Computed values

orthorhombic Ag2SnTe3 in Cmc21, no. 36, (100) face, 6.7 Å thick layer
functional: HISS
ionization potential: 5.9 eV

orthorhombic Hf2N2Se in Immm, no. 71, (100) face, 3.6 Å thick layer
functional: HSE06
ionization potential: 5.6 eV

CuGaOS in P21/c, (001) surface, 5.9 Å film
functional: PBEsol
ionization potential: 5.9 eV

orthorhombic silver indium diselenide, (010) face, 4.3 Å thick layer
functional: optB86b-vdW
ionization potential: 5.7 eV

monoclinic ordered ZrSe1.5Te0.5 in Cm, no. 8, sheet, 1-layer
functional: HSE06+D3
ionization potential: 5.5 eV

tetragonal BaAl2Te4 in P4/nbm, no. 125, (100) face, 12.7 Å thick layer
functional: PBEsol
ionization potential: 5.4 eV

CdInPSe, (11-20) film, approximately 8 Å thick, indexed in the unit cell of the ordered structure
functional: PBEsol
ionization potential: 5.5 eV

tetragonal Cu2CdSiS4 in I-42m, no. 121, (100) face, 5.4 Å thick layer
functional: LDA
ionization potential: 5.6 eV

monoclinic ordered W0.5Mo0.5O3 in Pm, no. 6, sheet, 1-layer
functional: rev-vdW-DF2
remark: doubtful
ionization potential: 8.4 eV

BiIn2GaS6 in P21/m, (010) surface, 5.7 Å film
functional: r2SCAN
ionization potential: 6.2 eV

trigonal Rb2YScS4 in P-3m1, no. 164, (11-20) face, 7.8 Å thick layer
functional: HISS
ionization potential: 5.3 eV

tetragonal RbO4I in I41/a, no. 88, (001) face, 6.5 Å thick layer
functional: PBEsol
ionization potential: 7.5 eV

anti-K2NiF4-type K4OBr2, (100) face, 5.1 Å thick layer
functional: r²SCAN+D4
ionization potential: 2.7 eV

alpha-TeVO4 in P21/c, no. 14, (001) face, 18.1 Å thick layer
functional: HSE06
ionization potential: 6.5 eV

trigonal HfZr2S6 in P-3m1, no. 164, (11-20) face, 4.7 Å thick layer
functional: r2SCAN
ionization potential: 5.4 eV

tetragonal Ba2HfS2Se2 in I4/mmm, no. 139, (100) face, 4.9 Å thick layer
functional: PBEsol
ionization potential: 4.8 eV

As2O3, neutral O vacancy (site 1 of 3) in a sheet, 20-atom cell
functional: r²SCAN+rVV10
ionization potential: 5.5 eV

K2Po in Fm-3m, (111) surface, 14.3 Å film
functional: HSE06
ionization potential: 3.9 eV

KLiTlSb in R3m, (11-20) surface, 7.1 Å film
functional: LDA
ionization potential: 3.7 eV

trigonal SrRhO6At in P312, no. 149, (11-20) face, 5.4 Å thick layer
functional: PBEsol
ionization potential: 5.2 eV

hexagonal SnBr2 (stannous bromide) in P63/m, no. 176, (0001) face, 8.8 Å thick layer
functional: LDA
ionization potential: 6.7 eV

WMoS3Se in Pmn21, sheet, 2 layers
functional: r²SCAN+rVV10
remark: doubtful
ionization potential: 5.9 eV

monoclinic Ba2Zn2PAsO in Cm, no. 8, (010) face, 10.1 Å thick layer
functional: HSE06
ionization potential: 4.1 eV

TiS3 in Cmcm, sheet, 1 layer
functional: HSE06+D3
ionization potential: 5.8 eV

monoclinic CaPb2O2Cl2 in C2/m, no. 12, sheet, 1-layer
functional: vdW-DF2
ionization potential: 6.1 eV

monoclinic Sr5SnSe6 in C2/m, no. 12, (010) face, 6.5 Å thick layer
functional: HSE06
ionization potential: 3.5 eV

tetragonal MgAc2O4 in I4/mmm, no. 139, (100) face, 3.9 Å thick layer
functional: HISS
ionization potential: 5.4 eV

Cu2SnS3 in Fdd2, (010) surface, 17.1 Å film
functional: HSE06
ionization potential: 5.6 eV
observed: Cu2SnS3 (Cc): ionisation energy = 5.18 eV (powder, photoemission yield spectroscopy)

trigonal BaVRuO6 in P312, no. 149, (11-20) face, 10.2 Å thick layer
functional: HSE06
remark: not the ground state
ionization potential: 6.5 eV

monoclinic Ag2Cu3F8 in C2/m, no. 12, (110) face, 5.1 Å thick layer
functional: PBEsol
ionization potential: 6.2 eV

NiAs-type BaO in P63/mmc, (10-10) surface, 9.7 Å film
functional: r2SCAN
ionization potential: 1.8 eV
observed: BaO (Fm-3m): ionisation energy = 5 eV (photoemission threshold)

orthorhombic CaY2Se4 in Imma, no. 74, (110) face, 11.6 Å thick layer
functional: r2SCAN
ionization potential: 5.5 eV